formula; space group; system; method; remark; result; expt.
AlScCu2Se4; I-42m, #121; -; evGW@r2SCAN; -; calculated lowest direct bandgap 2.823 eV; -
3R-MoS2; -; +2% uniaxial strain along [0001]; PET-OMat-S+D3(BJ) (machine-learned potential); -; "directionally averaged lattice thermal conductivity κ_L at room temperature 64.26 W m⁻¹ K⁻¹; κ_L perpendicular to c at room temperature 95.54 W m⁻¹ K⁻¹; lattice thermal conductivity κ_L along c at room temperature 1.690 W m⁻¹ K⁻¹; direction-averaged lattice contribution to the thermal conductivity at room temperature with every element isotopically pure 76.60 W m⁻¹ K⁻¹"; "unstrained MoS2 (P63/mmc): thermal conductivity = 50 W/(m K) (multilayer, approximate), thermal conductivity = 110 W/(m K) (in the basal plane, 295 K, time-resolved magneto-optic Kerr effect); unstrained MoS2 (phase not stated): thermal conductivity = 4.75 W/(m K) (along c, 298 K, bulk, approximate value)"
Ru3CoNi2; Pmmm; -; PET-OMat-S (machine-learned potential); -; enthalpy of formation 0.17 eV atom⁻¹; -
Ag2Cu3Ni; P-3m1, #164; +2% uniaxial strain along [0001]; optB88-vdW; -; calculated energy band gap 0.00 eV; -
NaCuHgHfSSe3; P1; -; DFT (PBEsol); -; average electron effective mass 0.49 m_e; -
PbO; P2_13, #198; on the lattice of SnO; DSH; -; calculated energy band gap 3.24 eV; unstrained PbO (tetragonal, P4/nmm): band gap = 1.9 eV (indirect)
Pt3C; R-3c, #167; -; r2SCAN+rVV10; -; volume 13.3 Å³ per atom; -
GeSi3; I-42d, #122; +1.5% uniaxial strain along [100]; DFT-LDA; -; calculated energy band gap 0.34 eV; -
AgGe2SiP4; Fmm2, #42; -; SevenNet-0 (machine-learned potential); doubtful: it relaxed to a cell whose proportions differ from the given one's by over 8%; enthalpy of formation -0.07 eV atom⁻¹; -
NbScO4; Pnc2, #30; -; DFT (PBEsol); -; enthalpy of formation -3.14 eV atom⁻¹; -
omega-Nb; -; +3% uniaxial strain along [1-100]; DFT (PBEsol); -; lowest Γ-point phonon frequency excluding acoustic modes (imaginary reported as negative) -169.4 cm⁻¹; -
D022 Al3V; I4/mmm, #139; -; HISS; -; lowest Γ-point phonon frequency excluding acoustic modes (imaginary reported as negative) 235.3 cm⁻¹; -
GeSe; R-3m, #166; -; HSE06 hybrid DFT; -; calculated energy band gap 0.23 eV; GeSe (orthorhombic, Pnma): band gap = 1.16 eV
Y3Ca; Pmm2, #25; -; DFT (PBEsol); -; enthalpy of formation 0.09 eV atom⁻¹; -
CaPtZnAl2; I4mm; -; SevenNet-l3i5 (machine-learned potential); -; enthalpy of formation -0.71 eV atom⁻¹; -
LiKTe; Pnma, #62; -; CAM-B3LYP; -; calculated energy band gap 5.93 eV; -
Ta3NbCo4Si4; P-43m; -; HSE06 hybrid DFT; -; volume 14.4 Å³ per atom; -
InSc2YN; P4/mmm, #123; +1.5% uniaxial strain along [110], other dimensions held; HSE06 hybrid DFT; without LO-TO splitting; ω_max(Γ) 474 cm⁻¹; -
GaPO2S2; P1; -; EV93; -; average electron effective mass 0.97 m_e; -
TiAg2CdS4; I-4, #82; on the lattice of MgAg2TiS4; r2SCAN meta-GGA; without LO-TO splitting; ω_max(Γ) 414 cm⁻¹; -
RhZr3Hf2; R-3m, #166; -; OFR2; -; N(E) within ~0.2 eV of E_F 1.160 states/eV per atom; -
GeSi7; Cm, #8; -; LC-ωPBE; -; lowest Γ-point phonon frequency excluding acoustic modes (imaginary reported as negative) 111.4 cm⁻¹; -
Sc4Ag4AlGa3; Imm2; -; HSE06 hybrid DFT; -; enthalpy of formation -0.46 eV atom⁻¹; -
SnRuSc2; P4/mmm, #123; -; DFT (PBEsol); -; "C13 76.50 GPa; C33 89.05 GPa; C44 40.34 GPa; direction-averaged ω_p 3.898 eV; in-plane Drude plasma frequency 3.761 eV; intraband plasma frequency ω_p (E ∥ c) 4.158 eV"; -
Sn3Ge3Pb4; R3m; -; N12; -; N(E) within ~0.2 eV of E_F 0.190 states/eV per atom; -
PbF4; I41/amd; -; EV93; -; calculated energy band gap 2.03 eV; -
KLuPo2; P63/mmc; -; r2SCANh; -; calculated energy band gap 2.01 eV; -
CaS3; Aea2; -; r2SCAN meta-GGA; -; "crystal density 2.526 g/cm^3; average nearest-neighbor distance ⟨d_NN⟩ 2.275 Å; cell length a 6.722 Å; unit cell dimension b 7.790 Å; lattice constant c 6.843 Å; average distance from the Ca site to its 9 nearest neighbors 3.044 Å"; -
PdIn; Pm-3m; +1.6% uniaxial strain along [110]; SevenNet-l3i5 (machine-learned potential); -; "elastic strain energy -0.108 meV per atom; axial stress under uniaxial loading (tensile positive) -0.177 GPa"; -
SnCa6O8; Fm-3m, #225; -; LDA+U; -; average electron effective mass 0.40 m_e; -
Sc2Sr3O5Te; P4/mmm, #123; -; MACE-MPA-0 (machine-learned potential); -; lowest Γ-point phonon frequency excluding acoustic modes (imaginary reported as negative) -68.08 cm⁻¹; -
CsAlC2S5O; P1; -; DFT (PBEsol); -; volume 21.4 Å³ per atom; -